DFT results

PBE+U predicts that monoclinic LiFe2OF5 (space group C2, #5) has a maximum local magnetic moment of 3.77 μ_B, a magnetisation μ0M of 0.00 T and a ferromagnetic stabilization energy relative to the lowest competing magnetic order of -224 meV per magnetic atom. r²SCAN+U predicts that tetragonal SrCoO3 (strontium cobaltate) (space group I4/mmm, #139) has a maximum local magnetic moment of 2.46 μ_B, a magnetisation μ0M of 0.63 T, an abs((N_↑ − N_↓)/(N_↑ + N_↓)) at EF of 4 % and a ferromagnetic stabilization energy relative to the lowest competing magnetic order of 21 meV per magnetic atom. Experimentally, SrCoO3 (cubic perovskite, Pm-3m) has an ordered moment of 2.1 μB (polycrystal, for Co, electrochemical synthesis) and a saturation moment per atom of 0.5 μB. r²SCAN+rVV10 predicts that tetragonal RaMn2Bi2 (space group I4/mmm, #139) has a maximum local magnetic moment of 4.27 μ_B, a magnetisation μ0M of 0.00 T and a ferromagnetic stabilization energy relative to the lowest competing magnetic order of -263 meV per magnetic atom. r²SCAN+U gives MnPtF6 (space group Fm-3m) a maximum local magnetic moment of 4.12 μ_B, a magnetisation μ0M of 0.00 T and a ferromagnetic stabilization energy relative to the lowest competing magnetic order of -21 meV per magnetic atom. DFT (r2SCAN) gives perovskite potassium trifluorocuprate(II) (space group I4/mcm, #140) a maximum local magnetic moment of 0.73 μ_B, a magnetisation μ0M of 0.00 T and a ferromagnetic stabilization energy relative to the lowest competing magnetic order of -52 meV per magnetic atom. Experimentally, it has an ordered moment of 0.49 μB (for Cu, neutron diffraction). DFT (r2SCAN) predicts that Gd2LuFeO6 (space group Cmc21) has a maximum local magnetic moment of 6.82 μ_B, a magnetisation μ0M of 0.78 T and a ferromagnetic stabilization energy relative to the lowest competing magnetic order of -18 meV per magnetic atom. DFT (r2SCAN) gives cubic V2O3 (divanadium trioxide) (space group Ia-3, #206) (remark: the magnetic order is undecided) a maximum local magnetic moment of 1.65 μ_B, a magnetisation μ0M of 0.91 T, an abs((N_↑ − N_↓)/(N_↑ + N_↓)) at EF of 100 % and a ferromagnetic stabilization energy relative to the lowest competing magnetic order of 3 meV per magnetic atom. In experiments on it, the ordered moment is 0.71 μB (cubic bixbyite, for V, 4 K, neutron powder diffraction). DFT (r2SCAN) gives KCuGaF6 (space group P-421m) a maximum local magnetic moment of 0.72 μ_B, a magnetisation μ0M of 0.00 T and a ferromagnetic stabilization energy relative to the lowest competing magnetic order of -118 meV per magnetic atom. DFT (r2SCAN) gives cubic Tl2AgPdF6 (space group Fm-3m, #225) a maximum local magnetic moment of 0.82 μ_B, a magnetisation μ0M of 0.07 T, an abs((N_↑ − N_↓)/(N_↑ + N_↓)) at EF of 100 % and a ferromagnetic stabilization energy relative to the lowest competing magnetic order of 23 meV per magnetic atom. r²SCAN+U predicts that MnGeO4 (space group Pmn21) has a maximum local magnetic moment of 2.55 μ_B, a magnetisation μ0M of 0.00 T and a ferromagnetic stabilization energy relative to the lowest competing magnetic order of -15 meV per magnetic atom. DFT (r2SCAN) gives Cs2AgFe2O3 (space group P63/m) a maximum local magnetic moment of 3.31 μ_B, a magnetisation μ0M of 0.00 T and a ferromagnetic stabilization energy relative to the lowest competing magnetic order of -348 meV per magnetic atom. DFT (r2SCAN) gives rhombohedral MgCr3O6 (space group R3, #146) (remark: the magnetic order is undecided) a maximum local magnetic moment of 2.23 μ_B, a magnetisation μ0M of 0.00 T and a ferromagnetic stabilization energy relative to the lowest competing magnetic order of -3.3 meV per magnetic atom.